Crystal; Symmetry; System; measured; Method; Remark; Result
Cd2SSe; No. 25; neutral sulfur-site vacancy (VS) (site 2 of 2), periodic cell with 24 atoms; -; PBEsol; -; "mean outward shift of the defect site's first shell of neighbours -0.223 Å; largest shift of a host atom 0.615 Å"
V3W; No. 63; -; -; r²SCAN; -; volume 13.9 Å³/atom
Hf4CN; No. 65; -; -; MACE-MPA-0 (machine-learned potential); -; formation energy -0.99 eV/atom
Pb5S2Se3(001) surface; No. 71; t_film = 10.6 Å; -; HSEsol; doubtful: it includes the strain energy of another functional's geometry; surface energy 0.56 J/m2
LaNi3GaB; No. 162; neutral nickel-on-boron antisite (NiB), periodic cell with 36 atoms; -; r²SCAN; -; density of states within about 0.4 eV of the Fermi level 0.595 states/eV per atom
WAlSe4; No. 12; -; -; LDA; -; formation energy -0.48 eV/atom
Sn2Te3; R-3m; sheet, 1 layer; -; MS1; doubtful; work function 4.81 eV
Ba6In4O10TeSe; No. 139; -; -; PBEsol; -; energy of mixing from Ba3In2O5Se and Ba3In2O5Te in the P4/mmm structure 3.112 meV/atom
SrAgBi; No. 216; -; SrAgBi (P63/mmc): volume 29.10 Å³/atom (diffraction); r²SCAN; -; volume 30.6 Å³/atom
CaInGe; No. 194; -; -; HSE06; -; density of states within about 0.4 eV of the Fermi level 0.159 states/eV per atom
ScRhNi4; F-43m; -; -; r²SCAN; -; lattice constant a 6.693 Å
Sr8RhAu2; No. 12; silver atom occupying a gold lattice site (AgAu), 1 of 6 replaced; -; r²SCAN; -; "lattice constant a 13.45 Å; lattice constant b 9.685 Å; lattice constant c 7.363 Å; mean distance from the doped site to its 7 nearest neighbours 3.310 Å; change in volume per atom 0.554 %"
Ta4AlSi(100) surface; No. 97; t_film = 6.2 Å; -; HSE12s; -; work function 3.80 eV
Ru2CuZn9; P4/mmm; neutral Ru-on-Zn antisite (site 4 of 4), 48-atom cell; -; v2-sregTM; -; density of states within about 0.4 eV of the Fermi level 0.459 states/eV per atom
Ca6S5; No. 12; neutral hydrogen at an interstitial site (H_i), periodic cell with 33 atoms; -; HSE06; -; "calculated widest gap near the Fermi level 2.556 eV; calculated gap between filled and empty levels 0.000 eV"
Ti3Ni3GeSi2; P-62m; (10-10) surface, 15.8 Å film; -; LDA; -; density of states within about 0.2 eV of the Fermi level 0.746 states/eV per atom